Simulation summary

## Hg$_{8}$S$_{6}$TeSe (Pm)
DFT-LDA results
calculated bandgap energy: 0.00 eV

## cubic Laves phase ZrMo$_{2}$
EAM (force field) results
shear modulus (VRH average): 89.74 GPa
Hill-averaged Young's modulus: 237.9 GPa
elastic constant C$_{11}$: 347.6 GPa
elastic constant C$_{12}$: 167.3 GPa
elastic constant C$_{44}$: 89.48 GPa
ν (Hill average): 0.326
lab value: shear modulus 66.1 GPa (longitudinal and transverse sound velocities)

## Co$_{2}$IrNi$_{3}$Ga$_{2}$ (P$\bar{4}$m2)
r2SCAN meta-GGA results
magnetic moment: 0.58 μB/atom

## Rb$_{2}$TaBr$_{6}$ (Fm$\bar{3}$m)
BEEF-vdW results
enthalpy of formation: -1.49 eV/atom